DFT results

Within PBEsol, a (100) film of Ti2Pd2In (about 11 Å thick (on the ordered crystal's own axes), with Cu for the outermost Pd) is found to have a spin polarisation near the Fermi level of 2.37 % and a largest spin moment on one atom of 0.814 μB. Within r²SCAN, a nickel atom occupying a cobalt lattice site in MnCo2Sn in Fm-3m (on 1 of 16 sublattice sites) (remark: doubtful: the average over energy may be far from the value at the Fermi level itself, and can even change the other way) is found to have a spin polarisation near the Fermi level of 8.06 %. A scandium atom occupying a strontium lattice site (site 2 of 3) in Sr3Mn2FeO9 in P3m1 (on 1 of 9 sublattice sites) was studied in r²SCAN (remark: doubtful), where its spin polarisation near the Fermi level equals 70.88 %. Within LDA, a film with its surfaces parallel to the (100) planes of NbNi8 (≈11-Å-thick layer, film plane {110} in the underlying cubic frame) (remark: doubtful: the smearing may have much effect on the result) is found to have a spin polarisation near the Fermi level of -27.08 % and a largest spin moment on one atom of 0.445 μB. Within BEEF-vdW, DyCuAs2 in P4/nmm is found to have a spin polarisation near the Fermi level of -63.16 % and a largest spin moment on one atom of 4.604 μB. As measured, it has an ordered moment of 10 μB (for Dy, give or take 1, at 2.5 K, by neutron diffraction, on a polycrystal). A potassium atom occupying a barium lattice site in Ba2NdCu2NbO8 in P4/mmm (on 1 of 4 sublattice sites) was studied in PBEsol (remark: doubtful), where its spin polarisation near the Fermi level equals 66.52 % and its net spin moment of the cell equals 4.632 μB. hexagonal GdPdAl(10-10) (6.2 Å thick layer) was studied in PBEsol, where its spin polarisation near the Fermi level equals -36.33 % and its largest spin moment on one atom equals 6.969 μB. A chromium atom occupying an aluminum lattice site in G-phase MnAl12 (on 1 of 24 sublattice sites) was studied in mTASK, where its spin polarisation near the Fermi level equals -23.87 % and its largest spin moment on one atom equals 3.771 μB. Cl substituting for Br in K2RuBr6 in Fm-3m (1 in 24) was studied in r²SCAN, where its spin polarisation near the Fermi level equals -95.34 %, its net spin moment of the cell equals 8 μB and its largest spin moment on one atom equals 1.514 μB. Within r²SCAN, a neutral silicon-on-manganese antisite defect (next to 11 Mn and 1 Si) in Mn8Si in I4/mmm (periodic cell with 27 atoms) (remark: doubtful) is found to have a spin polarisation near the Fermi level of -10.13 %. A silicon atom occupying an aluminum lattice site in ScV2AlO6 in R3 (on 1 of 4 sublattice sites) was studied in r²SCAN, where its spin polarisation near the Fermi level equals 100 %, its net spin moment of the cell equals 17 μB and its largest spin moment on one atom equals 1.762 μB. A phosphorus atom occupying a carbon lattice site (next to 3 V and 3 Zr) in Zr3VIn2C2 in P3m1 (on 1 of 8 sublattice sites) was studied in HISS, where its spin polarisation near the Fermi level equals -5.25 % and its largest spin moment on one atom equals 1.833 μB. Within MS-PBEl, Co8Fe4Si3Ge in P4/mmm (remark: doubtful) is found to have a spin polarisation near the Fermi level of -29.83 %. Co2In3 in P-3m1 was studied in PBEsol (remark: doubtful: two programs disagree under PBEsol), where its spin polarisation near the Fermi level equals -24.90 %. A film with its surfaces parallel to the (110) planes of DyS (~8 Å thick, outermost Dy replaced by Y) was studied in PBEsol, where its spin polarisation near the Fermi level equals -80.02 % and its largest spin moment on one atom equals 4.567 μB. FePd3Cu(110) in Cmcm (7.6 Å thick layer) was studied in r²SCAN (remark: doubtful), where its spin polarisation near the Fermi level equals -38.21 %. Within HSE06, a film with its surfaces parallel to the (100) planes of BaAgSb (~7 Å thick, indexed on the ordered crystal's axes, outermost Ag replaced by Cu) is found to have a spin polarisation near the Fermi level of 44.95 % and a largest spin moment on one atom of 0.052 μB. PtNi2(001) in I4_1/amd (5.5 Å thick layer) was studied in HSE06 (remark: doubtful), where its spin polarisation near the Fermi level equals -28.73 %. A film with its surfaces parallel to the (001) planes of NdTe (~10 Å thick, outermost Nd replaced by Mn) was studied in r²SCAN, where its spin polarisation near the Fermi level equals 61.53 % and its largest spin moment on one atom equals 4.605 μB. A lead atom occupying an arsenic lattice site (next to 1 As, 2 Co and 1 Fe) in FeCoAs4 in P2/m (on 1 of 16 sublattice sites) was studied in PBEsol, where its spin polarisation near the Fermi level equals 4.50 %, its net spin moment of the cell equals 0.695 μB and its largest spin moment on one atom equals 0.173 μB. NiAgCu4(10-10) in P-3m1 (6.7 Å thick layer) was studied in PBEsol, where its spin polarisation near the Fermi level equals -25.16 % and its largest spin moment on one atom equals 0.367 μB. Within r2SCAN+rVV10, Sb substituting for Sn in Nb6FeSn in Pm-3 (1 in 4) is found to have a spin polarisation near the Fermi level of 20.46 %, a net spin moment of the cell of 5.996 μB and a largest spin moment on one atom of 2.667 μB. The (110) surface of FeRhCoGa in F-43m (4.1 Å film) was studied in optPBE-vdW (remark: doubtful), where its spin polarisation near the Fermi level equals -48.11 %. Within r2SCAN+rVV10, a vanadium atom occupying a tin lattice site in NbSnS2Se2 in P-3m1 (on 1 of 4 sublattice sites) (remark: doubtful) is found to have a spin polarisation near the Fermi level of 35.89 % and a net spin moment of the cell of 3.667 μB.